Computed values

Crystal; Symmetry; System; lab value; Theory; Remark; Result
In2TeSe; R3m; -; -; PET-OMat-S+D3(BJ) (machine-learned potential); -; lowest zone-center optical phonon frequency (negative if imaginary) 35.21 1/cm
monoclinic Pt1 S2 Se2 Zr1; P2/m; -; -; rev-vdW-DF2; -; hole conductivity effective mass (directional harmonic mean) 0.458 m₀
trigonal Mo1 Se1 Te1; P3m1; -; -; PBE+D3(BJ); -; "mass per unit volume 7.662 g/cm3; average nearest-neighbour interatomic distance 2.611 Å; a-axis length 3.385 Å; unit-cell parameter c 26.43 Å"
SnMgSe2; P4mm; -; -; rev-vdW-DF2; -; calculated band gap Eg 0.2 eV
rhombohedral C1 Si1 Sn2; R3m; -; -; rVV10; -; "average DOS within approximately ±0.2 eV of the Fermi level 0.456 states/eV per atom; mean magnitude of the group velocity on the Fermi surface 6.296 10⁵ m/s"
cubic zinc sulfide; -; -; -; PBE; -; total energy with respect to the P63mc structure (form 1) -1.45 meV atom⁻¹
Al4NP2As; R3m; -; -; MACE-MPA-0 (machine-learned potential); -; bulk modulus B 96 GPa
GaAlAs2; Pmc21; -; -; PBE; doubtful: it includes the strain energy of another functional's geometry; ΔE relative to the Cm configuration 0.545 meV atom⁻¹
monoclinic Co1 Fe3 Ni8; P2/m; -; -; PBE; -; "shortest Fe–neighbor distance in the first coordination shell 2.475 Å; d_max from Fe to its first coordination shell 2.526 Å"
monoclinic Lu1 Nb1 O8 Ta1 Y1; P2; -; -; mBJ; -; electron band mass 3.74 m₀
trigonal strontium cerate; P3m1; under biaxial strain of -3% in the (0001) plane; -; PBE; without LO-TO splitting; highest optical phonon frequency at Γ 496 1/cm
monoclinic aluminum tantalate; C2/m; -; -; PBE; -; electron band mass 1.27 m₀
tetragonal zinc oxide; P4/nmm; -; ZnO (P63mc): volume = 11.80 Å³/atom (diffraction); LDA; -; cell volume per atom 13 Å³/atom
Cr3MoO12; R-3; -; -; PET-OMAD-S (machine-learned potential); -; "GH 68.55 GPa; Hill-averaged Young's modulus 143.8 GPa; elastic stiffness coefficient c11 148.1 GPa; elastic stiffness coefficient c12 2.03 GPa; elastic stiffness coefficient c13 6.55 GPa; elastic stiffness coefficient c33 151.5 GPa"
tetragonal As1 Bi1 La1 Mn1; I4/mmm; -; -; PBE; -; magnetic moment 0.0 Bohr magnetons per atom
monoclinic Ge1 O8 Zr3; P2/m; -; -; PBE; -; calculated band gap Eg 2.3 eV
monoclinic Cd1 Nb2 S7 Zn1; C2; under biaxial strain of -1.5% in the (001) plane; -; PET-OMat-S+D3(BJ) (machine-learned potential); -; cell volume per atom 23 Å³/atom
Cu6GaSn; Pmm2; -; -; PET-OMAD-S (machine-learned potential); -; lowest zone-center optical phonon frequency (negative if imaginary) 89.97 1/cm
orthorhombic Co3 Mo3 Ta2; Amm2; -; -; PBE; -; average DOS within approximately ±0.2 eV of the Fermi level 1.265 states/eV per atom
rhombohedral Ca1 Fe3 Mn4 O12; R-3; -; -; r2SCAN; -; magnetic moment 0.0 Bohr magnetons per atom
orthorhombic Nb1 Si8 Ti1 V2; Pmm2; under biaxial strain of +1% in the (001) plane; -; r2SCAN; -; cell volume per atom 14 Å³/atom
tetragonal Cu4 S4 Ti1; I-42m; -; -; PBEsol; -; cell volume per atom 17 Å³/atom
monoclinic Ag2 Cu3 Pt1; Cm; -; -; PET-OMAD-S (machine-learned potential); -; bulk modulus B 155 GPa
monoclinic In1 O3 Sc1; C2/m; -; -; PBE; -; formation energy -2.5 eV/atom
h-ScN; P63/mmc; -; ScN (Fm-3m): highest zone-centre phonon = 340.7 cm⁻¹ (film, spectroscopic ellipsometry); revPBE+D3(BJ)-ATM; without LO-TO splitting; highest optical phonon frequency at Γ 511 1/cm
orthorhombic tungsten dichloride dioxide; Pmc2_1; -; WO2Cl2 (Cc): band gap = 2.8 eV (UV-vis diffuse reflectance); rev-vdW-DF2; -; calculated minimum direct energy gap 1.908 eV
Mn2Zn2N; Cmmm; -; -; LDA; not the ground state; calculated band gap Eg 0.0 eV
α-tellurium dioxide; -; -; optical gap = 3.5 eV; HSE03; -; calculated band gap Eg 3.7 eV
trigonal Ag1 Cl2 Na1; P-3m1; -; -; PBEsol; -; formation energy -1.1 eV/atom
PbTe; Fm-3m; at 4 GPa; "PbTe (Fm-3m) at ambient pressure: Poisson's ratio = 0.28 (300 K, from measured sound speeds, ultrasonic pulse-echo); PbTe (cubic, Fm-3m) at ambient pressure: Debye temperature = 125 K (single crystal); PbTe (rock-salt, Fm-3m) at ambient pressure: longitudinal speed of sound = 2910 m/s (ultrasonic), transverse speed of sound = 1610 m/s (ultrasonic)"; r2SCAN; -; "Poisson's ratio from the Hill-averaged bulk and shear moduli 0.276; longitudinal sound velocity vl (polycrystalline) 3.422 km/s; shear sound speed (polycrystalline) 1.904 km/s; ΘD (elastic) 198.4 K"
orthorhombic Cr2 Mo1 O9; Cmmm; -; -; PW91; -; formation energy -1.7 eV/atom
W3MoSe4Te3S; Pm; +1.12% shear strain between [100] and [010]; -; PET-MAD-S 1.6+D3(BJ) (machine-learned potential); -; "strain-induced change in total energy 0.627 meV atom⁻¹; shear stress τ 0.763 GPa"